Simulation summary

rhombohedral BPH$_{3}$F$_{5}$ [R3] was studied in r2SCAN+D4, where its volume equals 10.7 Å³/atom.

elpasolite Cs2NaLuCl6 [Fm-3m] was studied in G0W0@r2SCAN (with r2SCAN's spin-orbit coupling added), where its calculated spin-orbit-corrected G0W0 minimum direct gap equals 8.55 eV and its calculated energy difference between the lowest direct and fundamental quasiparticle gaps (G₀W₀ including spin–orbit coupling) equals 0.00 eV.

LiAg2TaO4 [C2/c] was studied in PBE, where its calculated smallest direct band-gap energy E$_{g}$,dir equals 1.86 eV.

CsPtPb [F-43m] was studied in r²SCAN, where its volume equals 39.5 Å³/atom.

Within r2SCAN+rVV10, rhombohedral Li$_{2}$Ba$_{3}$Cd$_{2}$S$_{6}$ [R$\bar{3}$m] is found to have a mass density of 4.14 g cm⁻³, an energy relative to competing phases of 84 meV atom⁻¹ and a crystal binding energy relative to isolated atoms of 4.05 eV per atom.

Within PBE, monoclinic Cs$_{3}$MoF$_{6}$ [P2$_{1}$/c] is found to have a ΔE$_{f}$ of -2.61 eV per atom.

Within HSE06, KAl2(BO3)2F [R32] is found to have a volume of 14.9 Å³/atom.

Within PBE, orthorhombic Bi$_{2}$Te$_{3}$ [Fddd] is found to have a magnetic moment per atom of 0.00 μ_B/atom.

tetragonal Sc$_{2}$Sb [P4/nmm] was studied in r²SCAN (remark: the magnetic order is undecided), where its largest site-resolved magnetic moment equals 0.32 μ_B, its spontaneous magnetization equals 0.07 T, its absolute DOS spin polarization at E$_{F}$ equals 11 % and its energy change from FM to the most stable non-FM ordering equals 1.9 meV per magnetic atom.

hexagonal TaPb$_{7}$S$_{2}$ [P$\bar{6}$m2] was studied in r2SCAN+rVV10, where its magnetic moment per atom equals 0.00 μ_B/atom.

Within HSE06, orthorhombic CsIrO$_{4}$ [Pnma] is found to have a calculated energy band gap of 1.88 eV.

Within r²SCAN, inverse perovskite Ti$_{3}$AlN is found to have an elastic shear modulus of 30 GPa and an elastic modulus of 85 GPa.

Within r²SCAN, orthorhombic NdMnGe [Pnma] (remark: 4f moments left out) is found to have a largest site-resolved magnetic moment of 3.91 μ_B, a spontaneous magnetization of 0.00 T, an absolute DOS spin polarization at E$_{F}$ of 0.0 % and an energy change from FM to the most stable non-FM ordering of -63 meV per magnetic atom. In the lab, it shows an ordered moment of 3.73 μB (for Mn, 2 K, powder neutron diffraction).

FeNiGa [P63/mmc] was studied in r²SCAN, where its magnetic moment per atom equals 1.03 μ_B/atom.

Ra3BiO3Br3 [R3m] was studied in r2SCAN+rVV10, where its magnetic moment per atom equals 0.00 μ_B/atom.

Within r²SCAN, tetragonal LaMnNiSi$_{2}$ [I$\bar{4}$m2] is found to have a largest site-resolved magnetic moment of 3.49 μ_B, a spontaneous magnetization of 0.54 T, an absolute DOS spin polarization at E$_{F}$ of 10 % and an energy change from FM to the most stable non-FM ordering of 25 meV per magnetic atom.

ZnSO4 [I-4] was studied in evGW0 from r2SCAN, where its E$_{g}$^dir (evGW₀) equals 9.51 eV.

orthorhombic Ti$_{2}$RuOs$_{3}$Ge$_{2}$ [Cmmm] was studied in r²SCAN, where its ΔE$_{f}$ equals -0.46 eV per atom.

rhombohedral CoMnSe$_{2}$ [R3m] was studied in r²SCAN, where its ΔE$_{f}$ equals -0.60 eV per atom.

Within r²SCAN, tetragonal BaYCuMnO$_{5}$ [P4/nmm] is found to have a mass density of 6.27 g cm⁻³, an energy relative to competing phases of 82 meV atom⁻¹, a crystal binding energy relative to isolated atoms of 5.59 eV per atom and a DOS(E$_{F}$) of 0.23 per eV per atom.

monoclinic NaMn$_{2}$F$_{7}$ [C2/c] was studied in r2SCAN+U, where its largest site-resolved magnetic moment equals 3.33 μ_B, its spontaneous magnetization equals 0.64 T and its energy change from FM to the most stable non-FM ordering equals 6.6 meV per magnetic atom.

Within r²SCAN, orthorhombic RbCrH$_{2}$S [Cmcm] is found to have a ΔE$_{f}$ of -0.62 eV per atom.

tetragonal RbF [I4$_{1}$md] was studied in r2SCAN+rVV10, where its magnetic moment per atom equals 0.00 μ_B/atom.

hexagonal YFe$_{3}$Pt$_{2}$ [P6/mmm] was studied in PBE, where its volume equals 16.4 Å³/atom.